Compound; Symmetry; System; Method; Remark; Mean electron mass [electron masses]; experimental value
Cu2InGaO4; P-3m1; -2.4% uniaxial strain along [1-100]; PBEsol; -; 0.47; -
Li2MnV3O8; R3m; at 8 GPa; mBJ; doubtful; 1.30; -
rhombohedral BiLi2NbO6; R3; -1.5% biaxial strain in the (0001) plane; r2SCAN; -; 0.65; -
monoclinic Hf2KLaO6; C2/m; -; PBE; -; 0.56; -
rhombohedral ordered Na0.5Li0.5AsF6; R-3m; -; PBE; -; 1.02; -
monoclinic AuBiO7P2; C2; -; PBEsol; doubtful; 1.54; -
rhombohedral Al2LaO6Y; R32; -; LAK; -; 1.25; -
cubic O3SrTi; Pm-3m; +2% biaxial strain in the (001) plane, other dimensions held; PBE; -; 0.61; O3SrTi (Pm-3m): electron mass 1.5 mₑ (a cyclotron mass, at a low temperature, by quantum oscillations, on electron-doped single crystals)
Al3GaSb2As2; Fmm2; -; PBE; doubtful; 0.06; -
cubic N2W; Fd-3m; +4.5% uniaxial strain along [001], other dimensions held; PBE; -; 0.14; -
monoclinic AlAs2In5P4; Cm; +3% biaxial strain in the (001) plane; PBE+D3(BJ); doubtful: the gap is so narrow that the bands may be inverted; 0.04; -
orthorhombic ordered Cd0.25Mg0.75S0.25Te0.75; Pmm2; -; PBE; -; 0.17; -
SrCaMoWO8; I-4; +3% biaxial strain in the (001) plane; r2SCAN; doubtful; 3.25; -
rhombohedral Ge7SeTe6; R3; -1.2% biaxial strain in the (0001) plane; PBEsol; -; 0.12; -
tetragonal InPS4; I-4; at 4 GPa; PBEsol+D3(BJ); -; 0.35; -
WMoO6; Pmm2; -; PBE+rVV10L+U; doubtful; 0.25; -
ZrSnS2Se2; P3m1; -; LDA (VWN); -; 0.39; -
S2Sb2SnTe2; -; freestanding sheet, +2% biaxial strain in its plane; PBEsol; -; 0.27; -
tetragonal MgO3Ti; P4mm; -; LDA; doubtful; 0.86; -
monoclinic Ag3O4V; C2/c; -; r²SCAN+rVV10; -; 1.42; -
orthorhombic AsB3P2; Imm2; -; GFN1-xTB (tight binding); -; 0.42; -
monoclinic Cd3STe2; Cm; +1.2% biaxial strain in the (001) plane; PBE; doubtful: the gap is so narrow that the bands may be inverted; 0.05; -
ScIn3O6; R3; +0.8% biaxial strain in the (0001) plane; PBEsol; -; 0.25; -
tetragonal O4ScTa; I-4m2; -; PBE; -; 0.49; -
rhombohedral AsClInLi; R3m; -; RPBE; -; 0.11; -
In2GeSiO7; Cm; -; r2SCAN; -; 0.32; -
rhombohedral Mo2O11V2; R-3m; -; LDA+U; -; 0.65; -
tetragonal ordered In0.5Ga0.5N; P-4m2; -; PBE+D3(BJ); doubtful: the gap is so narrow that the bands may be inverted; 0.04; -
2H-MoTe2; P6_3/mmc; +3.6% uniaxial strain along [1-100], other dimensions held; vdW-DF-cx; doubtful; 0.57; -
orthorhombic NbO6ScSr2; Pmm2; -; PBEsol; -; 0.95; -
monoclinic Ca2O6SnTe; C2/m; +0.5% biaxial strain in the (001) plane; PBE; -; 0.45; -
cubic ordered Na0.25Li1.75O; P-43m; -; rSCAN; -; 0.64; -